We ran HISS on B4 MgS and found that its calculated smallest valence-to-conduction band gap at the same k-point is 5.091 eV.
When CH4N2Te [#62] is calculated with PBEsol+D3, the calculated smallest valence-to-conduction band gap at the same k-point is 2.814 eV.
We ran hybrid DFT (HSE06) on ordered In0.5Ga0.5N [#164] (on the lattice of InAlN2) and found that its calculated smallest valence-to-conduction band gap at the same k-point is 2.064 eV and its hole effective mass (harmonic mean over directions) is 0.579 m_0. Experiment gives In0.5Ga0.5N (alloy, wurtzite, P63mc) a band gap of 1.75 eV (film, 295 K, optical absorption).
We ran r²SCAN+D3(BJ) on Bi3SbSeTe5 [#6] (+0.5% biaxial strain in the (001) plane) and found that its calculated smallest valence-to-conduction band gap at the same k-point is 0.424 eV.
We ran GW (G0W0 from HSE06) on Ba2SiSe2S2 [#11] and found that its calculated smallest valence-to-conduction band gap at the same k-point is 4.130 eV.
We ran hybrid DFT (HSE06) on hexagonal SrNiO3 and found that its calculated smallest valence-to-conduction band gap at the same k-point is 3.324 eV and its hole effective mass (harmonic mean over directions) is 2.588 m_0.
We ran hybrid DFT (HSE06) on epsilon-FeSi (+1.5% uniaxial strain along [110]) and found that its calculated smallest valence-to-conduction band gap at the same k-point is 1.517 eV, its strain energy is 3.170 meV per atom and its longitudinal stress in uniaxial tension (+) or compression (−) is 6.537 GPa. When unstrained FeSi (cubic FeSi (B20), P213) is measured, the smallest direct gap is 0.07 eV (single crystal, 7 K, spectroscopic ellipsometry).
We ran DFT (r2SCAN) on rhombohedral BaBiO3 (+3.6% shear strain between [0001] and [11-20]) (remark: doubtful: the cells may differ in a second way, such as a distortion that only some of them made, so their differences needn't come from the stated change) and found that its calculated smallest valence-to-conduction band gap at the same k-point is 1.201 eV.